DFT results

compound & space group & system & method & remark & result & measured \\
\hline
HfO2 & Pca21 & - & GGA-PBEsol & - & V/N 11 A^3/atom & HfO2 (P21/c): volume 11.53 Å³/atom (diffraction) \\
BiSbAs$_2$O$_{10}$ & P$\bar{1}$, no. 2 & -1% biaxial strain parallel to (100) & WC & doubtful & hole eff. mass (directional harmonic avg.) 3.810 m0 & - \\
Ta2Nb5N7 & C2/m & - & MACE-MPA-0 (machine-learned potential) & - & lowest Γ-point phonon frequency excluding acoustic modes (imaginary reported as negative) -79.57 cm^-1 & - \\
titanium indium aluminum carbide (Ti$_6$InAlC$_2$) & P4/mmm, no. 123 & - & PET-OMAD-S (machine-learned potential) & - & ΔH$_f$ -0.6 eV atom⁻¹ & - \\
polar orthorhombic ZrO$_2$ & - & [100] axis strained uniaxially by -2.4% & MACE-MPA-0 (machine-learned potential) & - & energy relative to the unstrained structure 6.060 meV per atom; uniaxial stress (+ tensile, − compressive) -6.966 GPa & - \\
intermetallic Ba$_3$Sn$_2$ & P4$_3$2$_1$2, no. 96 & [001] axis strained uniaxially by +0.5% & PET-MAD-S 1.6 (machine-learned potential) & - & energy relative to the unstrained structure 0.146 meV per atom; uniaxial stress (+ tensile, − compressive) 0.236 GPa & - \\
1T-TiSe$_2$ & - & +0.8% biaxial strain parallel to (0001) & rev-vdW-DF2 & - & average DOS within approximately ±0.2 eV of the Fermi level 0.304 states/eV per atom; Fermi-surface average of v$_F$ 3.694 10⁵ m/s; energy relative to the unstrained structure 0.863 meV per atom; average in-plane stress (tensile positive) 1.024 GPa & - \\
intermetallic MgLuIn$_3$Tl$_3$ & P$\bar{4}$m2, no. 115 & +1% biaxial strain parallel to (001) & GGA-PBEsol & - & average DOS within approximately ±0.2 eV of the Fermi level 0.538 states/eV per atom; energy relative to the unstrained structure 0.413 meV per atom; average in-plane stress (tensile positive) 0.265 GPa & - \\